Computed values

| Compound | Space group | Case | Method | Result | experimental value |
|---|---|---|---|---|---|
| Ga1 H3 Zr1 | C2/c, #15 | point defect F(H) (next to 2 Ga, 2 H and 1 Zr), substitution level 1/18 | DFT-LDA | density of states within about 0.4 eV of the Fermi level 0.203 states/eV per atom | - |
| CsCl-type iron monoaluminide | - | - | GGA-PBE | density of states within about 0.4 eV of the Fermi level 1.090 states/eV per atom; spin polarisation near the Fermi level -66.02 %; largest spin moment on one atom 0.726 μB | ordered moment = 0 μB (for Fe) |
| hexagonal tantalum diboride | - | point defect P(B), doped with 6.25% phosphorus and biaxially strained by +0.75% in the (0001) plane | DFT-LDA | density of states within about 0.4 eV of the Fermi level 0.365 states/eV per atom | - |
| delta-tungsten mononitride | P-6m2, #187 | point defect V(W) (q = 0), 36-atom host supercell | WC | density of states within about 0.4 eV of the Fermi level 0.430 states/eV per atom | - |
| N2 Ta1 W1 | Pmm2, #25 | point defect C(N) (next to 6 Ta), substitution level 1/12 | r2SCAN meta-GGA | density of states within about 0.4 eV of the Fermi level 0.344 states/eV per atom | - |
| Al3 Cu2 | P-3m1, #164 | point defect Sn(Al) (11-fold site), with 5.56% tin | r2SCAN+D3(BJ) | density of states within about 0.4 eV of the Fermi level 0.273 states/eV per atom | - |
| Ti2CGa MAX phase | - | point defect Pb(Ga), with 25% lead | DFT-LDA | density of states within about 0.4 eV of the Fermi level 0.401 states/eV per atom | - |
| C1 Ge2 Si3 | P3m1, #156 | point defect V(Ge) (q = 0) (site 1 of 2), 24-atom host supercell | DFT-LDA | density of states within about 0.4 eV of the Fermi level 0.241 states/eV per atom | - |